First-principles data

## AsBrF2 (space group Pca21)
r2SCAN+D4 results
volume: 23.1 Å³ per atom

## tetragonal MgB2Se4 (space group I-4)
HSE06 results
calculated least direct gap: 3.41 eV

## orthorhombic Pd6Zn7 (space group Immm)
r2SCAN results
shear modulus: 56 GPa
Young's modulus: 150 GPa

## chalcopyrite ZnGeAs2 (space group I-42d)
HSE06 results
volume: 22.8 Å³ per atom
measured: volume = 22.40 Å³/atom (diffraction)